{"formula": "SnSb2Te4", "sg": "R-3m, no. 166", "xc": "HSE06+D3", "theoretical lowest direct bandgap [eV]": 0.22, "theoretical band gap including spin-orbit coupling [eV]": 0.18, "theoretical density [g/cm3]": 6.81, "energy above the convex hull of competing phases [meV atom⁻¹]": 0, "lab value": "density 6.493 g/cm³ (trigonal, calculated from lattice parameters)"}
{"formula": "Tb3CuSnSe7", "sg": "P63", "xc": "HSE06", "remark": "4f levels left out", "theoretical lowest direct bandgap [eV]": 1.97}
{"formula": "sodium bismuth sulfide (NaBiS2)", "sg": "R-3m, no. 166", "xc": "HSE06", "theoretical lowest direct bandgap [eV]": 2.22, "lab value": "NaBiS2 (alloy, Fm-3m): band gap 1.4 eV (nanostructure, optical absorption)"}
{"formula": "barium titanium oxide (Ba3Ti2O7)", "sg": "I4/mmm, no. 139", "xc": "r2SCANh", "theoretical lowest direct bandgap [eV]": 3.19, "theoretical band gap including spin-orbit coupling [eV]": 3.13, "theoretical density [g/cm3]": 6.06, "energy above the convex hull of competing phases [meV atom⁻¹]": 7}
{"formula": "gadolinium ruthenium oxide (Gd5Ru2O12)", "sg": "C2/m, no. 12", "xc": "r2SCAN", "theoretical lowest direct bandgap [eV]": 1.20}
{"formula": "lanthanum cadmium oxide (La2CdO4)", "sg": "Fd-3m, no. 227", "xc": "HSE06", "theoretical lowest direct bandgap [eV]": 3.63}
{"formula": "Sb2As3Se9", "sg": "P2_1/c, no. 14", "xc": "HSE06", "theoretical lowest direct bandgap [eV]": 1.83}
{"formula": "Ga2SbP", "sg": "P-4m2, no. 115", "xc": "HSEsol", "theoretical lowest direct bandgap [eV]": 0.83, "theoretical band gap including spin-orbit coupling [eV]": 0.64, "theoretical density [g/cm3]": 5.11, "energy above the convex hull of competing phases [meV atom⁻¹]": 76}
{"formula": "sodium aluminum sulfide (NaAlS2)", "sg": "I-42d, no. 122", "xc": "HSE06", "theoretical lowest direct bandgap [eV]": 4.77}
{"formula": "Zn2TeO5", "sg": "C2/c", "xc": "HSE06", "theoretical lowest direct bandgap [eV]": 3.36, "theoretical band gap including spin-orbit coupling [eV]": 3.20, "theoretical density [g/cm3]": 6.26, "energy above the convex hull of competing phases [meV atom⁻¹]": 22}
{"formula": "Na3BP2", "sg": "P2_1/c, no. 14", "xc": "HSE06", "theoretical lowest direct bandgap [eV]": 2.78}
{"formula": "indium gallium selenide (InGa3Se4)", "sg": "P6_3mc, no. 186", "xc": "HSE06", "theoretical lowest direct bandgap [eV]": 1.68}
{"formula": "SrTeO4", "sg": "P2_1/c, no. 14", "xc": "HSE06", "theoretical lowest direct bandgap [eV]": 4.39}
{"formula": "cadmium beryllium sulfide (Cd3BeS4)", "sg": "Pmn2_1, no. 31", "xc": "HSE06", "theoretical lowest direct bandgap [eV]": 2.75}
{"formula": "molybdenum oxide (MoO2)", "sg": "Pnma, no. 62", "xc": "HSE06", "theoretical lowest direct bandgap [eV]": 1.76, "theoretical density [g/cm3]": 6.64, "energy above the convex hull of competing phases [meV atom⁻¹]": -94, "lab value": "MoO2 (monoclinic, P21/c): density 6.34 g/cm³"}
{"formula": "magnesium nickel fluoride (MgNiF6)", "sg": "R-3, no. 148", "xc": "r2SCAN+U", "theoretical lowest direct bandgap [eV]": 2.48}
{"formula": "Mg7SiN6", "sg": "Ibam", "xc": "HSE06", "theoretical lowest direct bandgap [eV]": 2.97}
{"formula": "ZnGa2GeN4", "sg": "I-42m", "xc": "HSE06", "theoretical lowest direct bandgap [eV]": 3.00, "theoretical band gap including spin-orbit coupling [eV]": 3.00, "theoretical density [g/cm3]": 6.10, "energy above the convex hull of competing phases [meV atom⁻¹]": 9, "lab value": "ZnGa2GeN4 (alloy, P63mc): band gap 3.02 eV"}
{"formula": "spinel MgCr2S4", "xc": "HSE06", "theoretical lowest direct bandgap [eV]": 2.86}
{"formula": "Li2MgSiS4", "sg": "Pmn21", "xc": "HSE06", "theoretical lowest direct bandgap [eV]": 4.49}
{"formula": "Ge2TeS2", "sg": "Cc, no. 9", "xc": "HSE06", "theoretical lowest direct bandgap [eV]": 2.24}
{"formula": "magnesium mercury fluoride (Mg2HgF6)", "sg": "P-31m, no. 162", "xc": "HSE06", "theoretical lowest direct bandgap [eV]": 5.76}
{"formula": "scandium indium oxide (Sc2In4O9)", "sg": "P-3c1, no. 165", "xc": "r2SCANh", "theoretical lowest direct bandgap [eV]": 4.06, "theoretical density [g/cm3]": 6.23, "energy above the convex hull of competing phases [meV atom⁻¹]": 40}
{"formula": "Bi2SiSe4", "sg": "R3m, no. 160", "xc": "HSE06", "theoretical lowest direct bandgap [eV]": 0.57}